Simulation summary

PBEsol predicts that Hf3Ti3N4 (space group R32) has an average volume per atom of 12 Å^3/atom.

PBEsol gives B1 AgF (biaxially strained by -1% in the (110) plane) an average volume per atom of 15 Å^3/atom. In experiments on unstrained AgF (Fm-3m), the volume is 14.89 Å³/atom (diffraction).

PBEsol predicts that orthorhombic PtSi (biaxially strained by +1% in the (001) plane) has an average volume per atom of 15 Å^3/atom. Measurements on unstrained PtSi (Pnma) find a volume of 14.79 Å³/atom (diffraction).

MACE-MPA-0 (machine-learned potential) gives rhombohedral lithium cobalt manganese oxide Li₂CoMn₃O₈ (space group R-3m, No. 166) (uniaxial [11-20] strain of +3%) an average volume per atom of 10 Å^3/atom.

PBEsol predicts that rhombohedral ordered RuGe₀.₂₅Sn₀.₇₅ (space group R3, No. 146) has an average volume per atom of 16 Å^3/atom.

PBEsol predicts that monoclinic SnSi₂Ge₃ (space group Cm, No. 8) (Cm-type order, 44% pairs of dissimilar atoms) has an average volume per atom of 24 Å^3/atom.

CHGNet 0.3.0+D3(BJ) (machine-learned potential) gives alpha-ZrNI (space group Pmmn, No. 59) an average volume per atom of 24 Å^3/atom.

MACE-MPA-0 (machine-learned potential) gives rhombohedral lanthanum iron aluminum oxide La₂FeAlO₆ (space group R-3, No. 148) (biaxially strained by +0.5% in the (0001) plane) an average volume per atom of 12 Å^3/atom.

PBEsol gives La3ScO6 (space group R3) an average volume per atom of 17 Å^3/atom.

PET-OMat-S+D3(BJ) (machine-learned potential) predicts that hexagonal PBr₃ (space group P6₃, No. 173) (biaxially strained by -0.5% in the (0001) plane) has an average volume per atom of 33 Å^3/atom.

revPBE+D3(BJ) gives 2H-CuInO₂ (biaxially strained by +3.6% in the (0001) plane) an average volume per atom of 15 Å^3/atom. Measurements on unstrained CuInO2 (R-3m) find a volume of 13.60 Å³/atom (diffraction).

PBEsol gives monoclinic ordered In₀.₇₅Ga₀.₂₅N (space group Cm, No. 8) (biaxially strained by +2.4% in the (100) plane) an average volume per atom of 15 Å^3/atom.

GFN1-xTB (tight binding) gives orthorhombic molybdenum rhenium sulfide Mo₃ReS₈ (space group Pmm2, No. 25) (remark: doubtful: it relaxed to a cell whose proportions differ from the given one's by over 8%) an average volume per atom of 18 Å^3/atom.

r2SCAN predicts that Cd2Hg3ZnTe6 (space group P3m1) (P3m1 order with 40% unlike pairs) has an average volume per atom of 34 Å^3/atom.

PBE predicts that L12 CuNi₃ (at 8 GPa) has an average volume per atom of 11 Å^3/atom.

PBEsol gives CrNbO4 (space group I-4m2) (+3% biaxial strain in the (001) plane) an average volume per atom of 12 Å^3/atom.

PBEsol gives YScAl2N4 (space group Pmm2) (Pmm2 order with 46% unlike pairs) an average volume per atom of 11 Å^3/atom.

LDA predicts that Ge3Si2C (space group Imm2) (-1.5% uniaxial strain along [001]) has an average volume per atom of 17 Å^3/atom.

r2SCAN gives monoclinic In₄SiO₈ (space group C2/m, No. 12) (at 1.5 GPa) an average volume per atom of 13 Å^3/atom.

rev-vdW-DF2 predicts that rhombohedral lead tin arsenide PbSnAs₂ (space group R3m, No. 160) has an average volume per atom of 35 Å^3/atom.

PBEsol predicts that spinel Ni₂GeO₄ (biaxially strained by +1.5% in the (001) plane) has an average volume per atom of 10 Å^3/atom.

LDA predicts that beta-CoAl has an average volume per atom of 11 Å^3/atom.

PBE gives orthorhombic Si₅C₃Ge₂ (space group Imm2, No. 44) (uniaxial [001] strain of +1%) an average volume per atom of 14 Å^3/atom.

LDA predicts that orthorhombic Sr-Ca-Ni-Zn compound SrCaNi₅Zn₅ (space group Cmm2, No. 35) has an average volume per atom of 15 Å^3/atom.